Calculated properties

compound; symmetry; system; functional; remark; result; observed
cubic TiCu2Al; No. 225; -; r2SCAN+SOC; -; "DOS within ~0.2 eV of E_F 0.406 states/eV per atom; ⟨v_F⟩ 5.193 10⁵ m/s"; -
trigonal CoNi3Pt2; No. 156; -; TASK; -; "DOS within ~0.2 eV of E_F 1.161 states/eV per atom; near-E_F spin polarization -73.32 %; highest spin magnetic moment among all atomic sites 2.049 Bohr magnetons"; -
tetragonal WAl; No. 129; using the WSi cell parameters; PBEsol; -; "DOS within ~0.2 eV of E_F 0.482 states/eV per atom; ⟨v_F⟩ 4.252 10⁵ m/s"; -
tetragonal Au4Li; No. 139; -; r2SCAN; -; "DOS within ~0.2 eV of E_F 0.271 states/eV per atom; direction-averaged Drude plasma frequency 8.061 eV; ω_p (basal plane) 8.926 eV; ω_p ∥ c 5.964 eV; bulk resistivity × MFP, directional mean 10.02 10⁻¹⁶ Ω m²; (ρλ)_ab 8.459 10⁻¹⁶ Ω m²"; -
cubic Ca3AlN; No. 221; using the Ca3GaN cell parameters; AM05; -; DOS within ~0.2 eV of E_F 0.724 states/eV per atom; -
hexagonal Ni2Co3Pd; No. 187; (11-20)-plane biaxial strain: -1.5%; HSE06; doubtful: the run may have ended in a false, metastable or unconverged electronic or spin state; "DOS within ~0.2 eV of E_F 0.362 states/eV per atom; near-E_F spin polarization -33.01 %; highest spin magnetic moment among all atomic sites 2.263 Bohr magnetons; strain energy -159.9 meV/atom; avg. in-plane stress (+ = tension) 4.406 GPa"; -
rhombohedral Zr3Mo2; No. 166; using the Ti3Mo2 cell parameters; HSE06; -; DOS within ~0.2 eV of E_F 0.738 states/eV per atom; -
rhombohedral TaSe2; No. 166; ε_[11-20] = -1.5%, uniaxial; HSE06+D3(BJ); -; "DOS within ~0.2 eV of E_F 0.402 states/eV per atom; ⟨v_F⟩ 6.725 10⁵ m/s; strain energy 2.088 meV/atom; uniaxial stress (tension positive) -2.203 GPa"; -
tetragonal AlW3; No. 123; -; LAK; -; "DOS within ~0.2 eV of E_F 0.687 states/eV per atom; ⟨v_F⟩ 5.102 10⁵ m/s"; -
W3TiC4; Pmm2; -; LAK; -; DOS within ~0.2 eV of E_F 0.497 states/eV per atom; -
orthorhombic Cd3SnS2Se2; No. 65; using the Pb3SnS2Se2 cell parameters; mTASK; -; DOS within ~0.2 eV of E_F 0.059 states/eV per atom; -
monoclinic Ti4GaSn; No. 12; -; rev-vdW-DF2; -; DOS within ~0.2 eV of E_F 0.741 states/eV per atom; -
cubic Sc3ZnC; No. 221; -; PBEsol; doubtful: the average over energy may be far from the value at the Fermi level itself, and can even change the other way; DOS within ~0.2 eV of E_F 1.445 states/eV per atom; -
MnRh2Ga; Fm-3m; -; r2SCAN; -; "DOS within ~0.2 eV of E_F 0.590 states/eV per atom; ⟨v_F⟩ 3.177 10⁵ m/s; near-E_F spin polarization 62.44 %; highest spin magnetic moment among all atomic sites 3.849 Bohr magnetons"; -
Ga3Al2N4Sb; R3m; -; PBEsol+D3(BJ); doubtful; DOS within ~0.2 eV of E_F 0.146 states/eV per atom; -
rhombohedral CoNi3; No. 166; (0001)-plane biaxial strain: +1.6%; r2SCAN+rVV10; -; "DOS within ~0.2 eV of E_F 1.114 states/eV per atom; ⟨v_F⟩ 3.301 10⁵ m/s; near-E_F spin polarization -74.86 %; highest spin magnetic moment among all atomic sites 1.954 Bohr magnetons; strain energy 8.522 meV/atom; avg. in-plane stress (+ = tension) 7.473 GPa"; unstrained CoNi3 (alloy, Fm-3m): ordered moment 1.9 μB (for Co, neutron diffuse scattering)